How well do first-principles methods describe (C12H14N2)Br2 (P-1)?

Volume. Experiment gives 11.08 Å³/atom (298 K, diffraction). Calculations give 10.47 Å³/atom with r²SCAN+rVV10.